We ran HSE on Fe1 Mn2 Ni8 Pt1 (space group Cm, No. 8) and found that its calculated band gap is 0.00 eV. When C18H8N4O2 (C2/m) is measured, the volume is 10.04 Å³/atom (296 K, diffraction). We ran rVV10 on C₁₈H₈N₄O₂ (space group C2/m, No. 12) and found that its volume is 9.6 Å³/atom.